DFT results

diamond cubic silicon by GGA-PBE => average volume per atom 20 Å^3/atom; vs experiment: volume = 20.02 Å³/atom (300 K, diffraction)
MoSeTe (space group P-3m1), sheet, 1 layer by HSE06@PBE => theoretical smallest direct gap 1.976 eV
orthorhombic ruthenium diboride by r²SCAN => theoretical energy gap 0.0 eV; vs experiment: band gap = 0 eV (orthorhombic layered, puckered boron honeycomb, metallic, no gap)
CuSc (space group Cmcm), (010) surface, 9.9 Å film by GGA-PBEsol => DOS near E<sub>F</sub> (about ±0.2 eV) 0.916 states/eV per atom
PtZrSi<sub>2</sub> (space group Pmn2<sub>1</sub>), (100) surface, 8.1 Å film by DFT-LDA => DOS near E<sub>F</sub> (about ±0.2 eV) 0.386 states/eV per atom
tetragonal tin monoxide, 2D sheet, 3 layers by PBE+D3(BJ) => energy of cleavage 0.6 J/m2
Mg3Sn (space group Pm-3m) by PET-OMAD-S (machine-learned potential) => average volume per atom 22 Å^3/atom
WMo3 (space group Cmmm), Ta substituting for Mo (next to 8 Mo), 8.33% Ta by DFT-LDA (remark: doubtful: the k-mesh, or the interpolation on it, may be too coarse) => DOS near E<sub>F</sub> (about ±0.4 eV) 0.546 states/eV per atom